First-principles data

formula	space group	method	volume per atom [Å³/atom]	experiment
Ir1 W1	P4/mmm, tetragonal	r2SCAN	14.9	Ir1 W1 (Pmma): volume = 14.78 Å³/atom (diffraction)
zinc-blende AlP	F-43m	LDA	20.1	-